chalcopyrite cadmium germanium phosphide [I-42d, #122], Ta incorporated on the Ge sublattice (TaGe), 1 in 8 by r²SCAN+D3(BJ)-ATM (remark: doubtful) -> calculated largest spacing between adjacent energy levels near the Fermi level 0.619 eV [expt.: undoped CdGeP2 (I-42d): band gap 1.8 eV]
(100)-oriented Nb2CoSi2 surface [C2/m, #12], 8.4 Å film by PBEsol -> workfunction 4.1 eV
Hg7STe6 [I-4m2, #119], vanadium incorporated on the Hg sublattice (site 4 of 4), 1 in 14 by SCAN+rVV10 (remark: doubtful: it includes the strain energy of another functional's geometry) -> substitution energy E_sub 0.1 eV
InGaSbAlAs4 [I-4, #82] by r2SCAN (remark: doubtful: the cell and its end members may not have kept one structure) -> energy relative to the composition-weighted average of InGa2AlAs4 and InSb2AlAs4 in their I-4 forms 46.30 meV/atom
HfGe [Fm-3m, #225] by PET-OMAD-S (machine-learned potential) -> aggregate compressional wave velocity VP 4.327 km/s, vt (polycrystal) 2.371 km/s, θD from elastic constants 293.4 K
L12 trinickel silicide, Na incorporated on the Si sublattice (NaSi), 1 in 8 by HSE06 -> degree of spin polarisation around EF 38.97 %, largest local spin magnetic moment μ_spin 0.368 μ_B
Pd7AlGe2 [I4/mmm, #139], As incorporated on the Ge sublattice (AsGe), 1 in 6 by r2SCAN -> near-Fermi-level density of states (DOS, window half-width ≈ 0.4 eV) 0.310 states/eV per atom
HfTiTa2Ge2 [I4mm, #107] by PBEsol (remark: without LO-TO splitting) -> maximum zone-center phonon frequency (no LO-TO splitting) 254 1/cm
ScCuZnAl [F-43m, #216], neutral Sc-on-Zn antisite (ScZn), 32-atom cell, from the pure elements by r2SCAN -> energy of formation 1.5 eV
SrB6 [Pm-3m], K substituting for Sr, 1 in 8 by r2SCAN -> substitution energy E_sub 2.6 eV
(11-20)-oriented Cs5CuSb2 surface [R-3m, #166], 15.9 Å film by HSE06 -> valence band maximum below the vacuum level 2.3 eV
BaWO4 [C2/c], Se substituting for W, 1 in 4 by HSE06 -> calculated largest spacing between adjacent energy levels near the Fermi level 6.506 eV, calculated electronic gap between occupied and empty levels 6.506 eV